Simulation summary

Task: estimate the r2SCAN meta-GGA result for ZnK2GeCl6 (R3, #146) (remark: doubtful: two programs disagree under PBEsol).
Answer: average volume per atom 31.8 Å³/atom

Experiment gives Pt (Fm-3m) a band gap of 0 eV (a metal, no gap).
Q: What does WC+SOC give for face-centered cubic Pt?
A: The calculated Eg is 0.00 eV.

Q: What does DFT (PBEsol) give for ordered BeS0.5Se0.5 (I-42d, #122) (under 4 GPa) (remark: without LO-TO splitting)?
A: The highest phonon wavenumber at q = 0 (without LO–TO splitting) is 663 1/cm.

Task: estimate the rev-vdW-DF2 result for Ti5WGa2 (I4/mmm) (remark: doubtful: the average over energy may be far from the value at the Fermi level itself, and can even change the other way).
Answer: electronic DOS in a window of about ±0.2 eV centered on the Fermi energy 1.184 states/eV per atom

Task: estimate the r2SCAN meta-GGA result for Cd3BeMg2Te6 (P3m1, #156).
Answer: lattice parameter a 4.508 Å, lattice parameter c 22.30 Å, theoretical density 4.910 g/cm3 and mean NN distance 2.728 Å

Task: estimate the r2SCAN meta-GGA result for Ta2Si (I4/mcm, #140) (-3% (001) biaxial strain).
Answer: average volume per atom 15.5 Å³/atom

Task: estimate the r2SCAN meta-GGA result for Mg2HgZnSe4 (P3m1).
Answer: hole effective mass mh* harmonically averaged over directions 0.332 m_0

Task: estimate the DFT (PBEsol) result for NiZnNbMg (F-43m, #216).
Answer: formation energy -0.05 eV atom⁻¹

Task: estimate the r2SCAN+D4 result for CuNaC2 (P4/mmm, #123) (remark: doubtful).
Answer: static εr 6.4

Q: What does r2SCAN meta-GGA give for ordered Hg0.8Cd0.2Te (I-4m2, #119)?
A: The theoretical density is 7.254 g/cm3, the mean NN distance is 2.846 Å, the lattice parameter a is 4.664 Å, the lattice parameter c is 32.69 Å and the mean distance between the mercury site and the 4 closest atoms is 2.849 Å.

Experimentally, WSe2 (P63/mmc) has a = 3.28 Å and a density of 9.2 g/cm³.
Task: estimate the r2SCAN+D3(BJ) result for 2H-WSe2.
Answer: lattice parameter a 3.299 Å, lattice parameter c 13.07 Å, theoretical density 9.209 g/cm3, mean NN distance 2.530 Å, minimum distance from Se to its nearest neighbors 2.530 Å and longest Se bond length in the first coordination shell 2.530 Å

Task: estimate the PET-MAD-S 1.6 (machine-learned potential) result for HgZn2Se2Te (Cm, #8).
Answer: lowest zone-center optical phonon frequency (negative if imaginary) 26.61 1/cm